CuTa₂ in P4/mmm, #123 by PW91 → elastic constant C13 138.6 GPa, elastic constant C33 244.4 GPa, elastic constant C44 44.35 GPa, polycrystalline Poisson's ratio ν (Hill average) 0.367, longitudinal sound velocity vl (polycrystalline) 4.319 km s⁻¹, speed of sound (shear waves, polycrystal) 1.981 km s⁻¹
NbNaO₃ in R3m, #160 by DFT-PBEsol → average volume per atom 12.4 Å3/atom; vs measured: NbNaO3 (Pbcm): volume 11.89 Å³/atom (diffraction)
GaAuSe₂ in P3m1, #156, at 2 GPa by DFT (LDA) → near-Fermi-level density of states (DOS, window half-width ≈ 0.2 eV) 0.299 states/eV per atom
Zn₂HgMgS₄ in P3m1, #156 by DFT-PBEsol → calculated Eg 0.83 eV
Nb3Mo2CN4 in Amm2, +0.75% biaxial strain in the (001) plane by DFT-PBE → lattice constant a 2.876 Å, b-axis lattice constant 2.961 Å, unit-cell parameter c 25.32 Å, calculated density 8.297 g cm⁻³, nearest-neighbor distance averaged over all atoms 2.218 Å, shortest Mo–neighbor distance in the first coordination shell 2.199 Å
zircon-type VLuO₄, +4.5% uniaxial strain along [001] by DFT-r2SCAN → harmonic mean of the directional hole effective masses 4.393 m₀, E_strain 18.81 meV/atom, uniaxial tensile stress (negative in compression) 9.909 GPa
Cd3CSe in Pmmm by SevenNet-l3i5 (machine-learned potential) → average volume per atom 22.4 Å3/atom
Ba3MnTa2O9 in P-3m1 by PBE+U → average volume per atom 14.4 Å3/atom
InAuLa in P6̄2m, #189 by MACE-MPA-0 (machine-learned potential) → average volume per atom 26.0 Å3/atom; vs measured: volume 24.79 Å³/atom (diffraction)
MgHgSeTe in P4/mmm, #123 by PET-OMat-S (machine-learned potential) → softest optical mode frequency at q = 0 (negative if unstable) -41.82 cm⁻¹
SnHfSe₂Te₂, 2D slab by DFT-PBE → formation energy from the elements -0.59 eV/atom
SnZrHfGeO₈ in Pm, #6 by DFT-PBEsol → shortest Hf–neighbor distance in the first coordination shell 2.053 Å, longest Hf–neighbour distance in the first coordination sphere 2.098 Å
MnSnN2 in P3m1, +1.5% biaxial strain in the (0001) plane, other dimensions held by DFT (LDA) → near-Fermi-level density of states (DOS, window half-width ≈ 0.2 eV) 0.487 states/eV per atom, electron spin polarization in an energy window around EF -17.82 %, highest spin magnetic moment among all atomic sites 2.269 μB
Bi₂AlGa in P3m1, #156, +3% biaxial strain in the (0001) plane, other dimensions held by DFT-PBEsol → nearest-neighbor distance averaged over all atoms 2.790 Å, shortest Bi–neighbor distance in the first coordination shell 2.782 Å, longest Bi–neighbour distance in the first coordination sphere 2.804 Å
C₃Si in P3m1, #156 by RPBE → average volume per atom 8.3 Å3/atom
CrY₂B₂ in P4₂/mnm, #136 by DFT-PBE → highest spin magnetic moment among all atomic sites 0.150 μB
WTaC₂ in Pmm2, #25 by revPBE → near-Fermi-level density of states (DOS, window half-width ≈ 0.2 eV) 0.620 states/eV per atom, avg. Fermi velocity vF 3.631 10⁵ m/s
CuPb₂CdO₄ in Pmm2, #25, at 6 GPa by r2SCAN+rVV10 → magnetic moment 0.12 Bohr magnetons per atom
AlFeLa₂O₆ in P4/mmm, #123 by DFT-r2SCAN → near-Fermi-level density of states (DOS, window half-width ≈ 0.2 eV) 0.068 states/eV per atom, electron spin polarization in an energy window around EF -22.26 %
Al₄CoIr in Cmmm, #65, -0.75% uniaxial strain along [100] by DFT-PBEsol → longest Ir–neighbour distance in the first coordination sphere 2.689 Å, strain averaged over the two transverse directions 0.186 %
AgSbPCl in Amm2, #38 by r2SCAN+rVV10 → near-Fermi-level density of states (DOS, window half-width ≈ 0.2 eV) 0.184 states/eV per atom
Hf₃GeO₈ in Cmmm, #65 by DFT-r2SCAN → average volume per atom 10.3 Å3/atom
ZrHfGe₂O₈ in I4̄, #82, -4.5% biaxial strain in the (001) plane by DFT-PBE (remark: doubtful: the result may have an error that comes from the set-up or the analysis) → electron effective mass m* 0.95 m₀
TaNO in C2/m, -0.5% uniaxial strain along [010] by DFT-PBEsol → harmonic mean of the directional hole effective masses 1.050 m₀, E_strain 0.349 meV/atom, uniaxial tensile stress (negative in compression) -1.523 GPa
AlGaSb₂ in Cm, #8, +1.5% uniaxial strain along [010] by PET-OMat-S+D3(BJ) (machine-learned potential) → E_strain 1.421 meV/atom, uniaxial tensile stress (negative in compression) 1.074 GPa
VPtS2Se2, sheet, on the lattice of VSnS2Se2 by PW91 → work function Φ 5.69 eV
Pb5S3Te2 in I-4m2 by DFT-PBE → average volume per atom 41.1 Å3/atom
LuCrO3 in Pnma, at 3 GPa by DFT-PBEsol (remark: not the ground state) → magnetic moment 0.60 Bohr magnetons per atom
AlBNAs in P6̄m2, #187 by SCAN (remark: doubtful: it includes the strain energy of another functional's geometry) → formation energy from the elements -0.30 eV/atom
AlGa₅N₆ in Cm, #8, -3.6% biaxial strain in the (001) plane by SevenNet-l3i5 (machine-learned potential) → average volume per atom 11.0 Å3/atom
Ni₉PtFeMn in P4mm, #99, -1.6% biaxial strain in the (110) plane by DFT-PBE → calculated Eg 0.00 eV
half-Heusler SnAuSc in F4̄3m, #216 by DFT-r2SCAN → polycrystalline Poisson's ratio ν (Hill average) 0.284, longitudinal sound velocity vl (polycrystalline) 4.370 km s⁻¹, speed of sound (shear waves, polycrystal) 2.402 km s⁻¹, θD from elastic constants 282.2 K